Calculated properties

Fe2GaP (P21) by MACE-MPA-0 (machine-learned potential) → bulk modulus 144 GPa
MgCoO2 (P3m1, #156) by DFT-PBE (remark: not the ground state) → bulk modulus 125 GPa
bcc Fe (Im-3m, #229) by SevenNet-0 (machine-learned potential) → bulk modulus 96 GPa [experiment: bulk modulus 160 GPa (approximate value)]
ordered YIn0.5Ga0.5O3 (P-6m2, #187) by MACE-MPA-0+D3(BJ) (machine-learned potential) → bulk modulus 161 GPa
Sc2SeTe2 (R3m) by DFT (LDA) → bulk modulus 39 GPa
rock salt YN (Fm-3m, #225) by DFT-PBE → bulk modulus 160 GPa
Zr2N2O (I4/mmm, #139) by DFT-PBEsol → bulk modulus 157 GPa
PdPtNi2 (R-3m, #166) by EAM (force field) → bulk modulus 178 GPa
fluorite-type NbH2 by DFT-PBE → bulk modulus 181 GPa
AuGa2 (Fm-3m, #225) by DFT-PBEsol → bulk modulus 88 GPa
ordered CsBr0.5I0.5 (P4/mmm, #123) by RPBE → bulk modulus 7 GPa
Co (Fm-3m, #225) by DFT (LDA) → bulk modulus 264 GPa [experiment: bulk modulus 182 GPa (300 K)]